First-principles data

Na5Cl4Br [R-3m, #166], -1.2% biaxial strain in the (11-20) plane | DFT-PBEsol | lattice parameter c: 48.58 Å | density: 2.483 g/cm^3 | mean nearest-neighbor separation: 2.794 Å | d_min(Br–first shell): 2.892 Å | maximum distance from Br to its first-shell neighbors: 2.915 Å | out-of-plane strain normal to (11-20): 0.901 %
copper indium oxide CuInO2 [P4mm, #99] | DFT-PBE (remark: doubtful) | lattice parameter c: 3.292 Å
lanthanum ruthenium copper antimonide La2RuCuSb4 [P-4m2, #115], -0.5% biaxial strain in the (100) plane | DFT-PBE | lattice parameter c: 10.19 Å | density: 7.607 g/cm^3 | mean nearest-neighbor separation: 2.948 Å | d_min(Sb–first shell): 2.649 Å | maximum distance from Sb to its first-shell neighbors: 3.410 Å | out-of-plane strain normal to (100): 0.501 %
SiSn [R-3m, #166], -1% biaxial strain in the (11-20) plane | DFT-PBEsol | lattice parameter c: 20.49 Å | density: 4.602 g/cm^3 | mean nearest-neighbor separation: 2.455 Å | d_min(Si–first shell): 2.331 Å | maximum distance from Si to its first-shell neighbors: 2.590 Å | out-of-plane strain normal to (11-20): 0.586 %
chalcopyrite AlCuS2, +4.5% uniaxial strain along [100] | DFT-PBE | lattice parameter c: 10.39 Å | density: 3.357 g/cm^3 | mean nearest-neighbor separation: 2.305 Å | d_min(Al–first shell): 2.291 Å | maximum distance from Al to its first-shell neighbors: 2.292 Å | mean strain normal to the load axis: -1.599 %; vs experiment: unstrained AlCuS2 (chalcopyrite, I-42d): a = 5.323, c = 10.44 Å (298 K), density = 3.47 g/cm³
europium tin nitride EuSnN2 [P3m1, #156], -2% biaxial strain in the (10-10) plane | DFT-PBE | lattice parameter c: 5.909 Å | density: 6.858 g/cm^3 | mean nearest-neighbor separation: 2.161 Å | d_min(Eu–first shell): 2.313 Å | maximum distance from Eu to its first-shell neighbors: 2.488 Å | out-of-plane strain normal to (10-10): 2.450 %
Nd2SbO2 [I4/mmm], +1% biaxial strain in the (110) plane | DFT-PBE | lattice parameter c: 13.85 Å; vs experiment: unstrained Nd2SbO2 (I4/mmm): c = 13.555 Å (single crystal, 293 K, single-crystal X-ray diffraction)
calcium gold arsenide CaAuAs [P63/mmc, #194], -1% biaxial strain in the (10-10) plane | DFT-PBEsol | lattice parameter c: 7.780 Å | density: 8.017 g/cm^3 | mean nearest-neighbor separation: 2.743 Å | d_min(Au–first shell): 2.527 Å | maximum distance from Au to its first-shell neighbors: 2.532 Å | out-of-plane strain normal to (10-10): 0.700 %; vs experiment: unstrained CaAuAs (hexagonal, P63/mmc): a = 4.378, c = 7.939 Å (powder XRD)